Compound & Space group & System & lab value & Theory & Remark & Theoretical energy band gap [eV] \\
\hline
altaite (PbTe) & - & - & band gap = 0.31 eV (cubic, 298 K) & HSE06 & - & 1.0 \\
chalcostibite CuSbS$_{2}$ (100) surface & - & 6.0 Å slab & bulk CuSbS2 (Pnma): band gap = 1.5 eV (approximate) & HSE06 & doubtful: the step to a band edge, which was taken from another method's bands, may not hold here & 0.8 \\
AgAlCl$_{4}$ (silver aluminum chloride) & C2/m & freestanding sheet, thickness 1 layer & - & HSE06@PBE & - & 4.8 \\
Li2TaNbO6 & R-3 & (11-20) surface, 5.2 Å film & - & PBEsol & doubtful: the cells may differ in a second way, such as a distortion that only some of them made, so their differences needn't come from the stated change & 3.5 \\
rhombohedral TiBaO$_{3}$ & - & - & TiBaO3 (P4mm): band gap = 3.1 eV (undoped, approximate) & PBE0 & - & 4.8 \\
OsSb$_{2}$ (osmium antimonide) & - & (100) surface slab, ≈9-Å-thick layer & - & LDA & - & 0.0 \\
ScAlO$_{3}$ (scandium aluminum oxide) & R3c & - & - & PBEsol & - & 4.8 \\
BiSbSTe$_{2}$ & R3m & - & - & LDA & - & 0.5 \\
zinc-blende CdSe & F-43m & - & band gap = 1.7 eV (sphalerite, 300 K, direct) & PBE0 & - & 2.1 \\
Rb2OsBr6 & Fm-3m & (111) surface, 6.0 Å film & - & WC & - & 0.0 \\
SnSi7 & C2/m & - & - & PBE+rVV10L & - & 0.2 \\
TaMoN2 & P3m1 & (11-20) surface, 6.1 Å film & - & PBEsol & - & 0.0 \\
B3 ZnO (110) surface & - & 4.8 Å slab & bulk ZnO (zinc blende, F-43m): band gap = 3.27 eV & PBEsol & - & 1.5 \\
ordered GaSe$_{0.5}$S$_{0.5}$ (100) surface & Pmn2$_{1}$ & 3.7 Å slab & - & HSE06@PBE & - & 1.8 \\
beta-Ge$_{3}$N$_{4}$ (0001) surface & - & 6.2 Å slab & - & PBE & - & 1.2 \\
Na$_{6}$ZnSe$_{4}$ (sodium zinc selenide) & P6$_{3}$mc & - & band gap = 3.0 eV (powder, diffuse reflectance) & r²SCAN & - & 2.3 \\
half-Heusler PdScSb & F-43m & - & band gap = 0.23 eV & HSE06 & - & 0.5 \\
ordered Hg$_{0.2}$Zn$_{0.8}$Se$_{0.6}$Te$_{0.4}$ & R3m & - & - & HSE06 & - & 0.4 \\
BiSb3SeSTe4 & - & nanosheet & - & TPSS & - & 0.7 \\
nantokite (CuCl) & - & - & band gap = 3.35 eV & GLLB-SC & doubtful: the cells may differ in a second way, such as a distortion that only some of them made, so their differences needn't come from the stated change & 2.5 \\
In2SeS & C2/m & sheet, 1 layer & - & PBE0@PBE & - & 3.3 \\
MgRuN$_{2}$ (magnesium ruthenium nitride) & R3m & - & - & BLYP & - & 0.0 \\
CdPO3 & - & sheet & - & r²SCAN & - & 2.0 \\
LaLi$_{3}$CSe (11-20) surface & P3m1 & 4.0 Å slab & - & AM05 & - & 0.8 \\